DFT results

With PBEsol, we obtain for BaTiV2O8 in C2/m an a-axis lattice constant of 8.776 angstrom, a b of 5.565 angstrom, a c lattice constant of 7.487 angstrom, a mass density of 3.775 g/cc, a mean nearest-neighbor separation of 1.800 angstrom and a conventional-cell β of 92.86 °.
Calculations on the neutral aluminum self-interstitial (Al_i) in Al4 Ba2 Mg1 Zn3 in P-4m2 (vs. pure elements, 30 atoms/cell) with BEEF-vdW (remark: doubtful: it includes the strain energy of another functional's geometry) yield a formation energy E_f of 0.58 eV.
With optB88-vdW, we obtain for Ca2 Ir1 O6 Ru1 in C2/m a net spin moment of 0.08 μB/atom.
With r2SCAN+SOC, we obtain for the (10-10) surface of Ag2CrO2 in P-3m1 (5.0 Å film) a net spin moment of 0.53 μB/atom.
With HSEsol, we obtain for a niobium-for-magnesium substitution (Nb_Mg) in Mg1 O1 (3.7% Nb substitution) a calculated largest eigenvalue gap in the neighborhood of the Fermi level of 4.224 eV, a calculated E_LUMO − E_HOMO of 1.955 eV, a net spin magnetisation per cell of 3 μ_B and a maximum local spin moment of 1.668 μ_B. As measured, undoped Mg1 O1 (Fm-3m) has a band gap of 7.8 eV.
With r2SCAN, we obtain for a neutral missing germanium atom (v_Ge) (site 9 of 12) in Ge12 Si1 Sn1 in R3m (42-atom supercell) an average outward relaxation of the first-neighbor shell around the defect of -0.314 angstrom and a largest displacement magnitude among host-lattice atoms of 0.356 angstrom.
With r2SCAN, we obtain for the neutral fluorine self-interstitial (F_i) in F6 Nb1 Zn1 in P312 (24-atom supercell) a largest displacement magnitude among host-lattice atoms of 0.785 angstrom.
Calculations on a gallium-for-silicon substitution (Ga_Si) in La4 Sb1 Si2 in I-42d (on 1 of 8 sublattice sites) with mBEEF yield a DOS near EF (about ±0.4 eV) of 0.703 states/eV per atom.